{"formula": "Tl2TeBr6", "sg": "P4/mnc, no. 128", "case": "r2SCAN+rVV10 optimized structure", "experiment": "optical gap 2.06 eV (optical)", "xc": "QSGW", "computed energy gap [eV]": 3.70}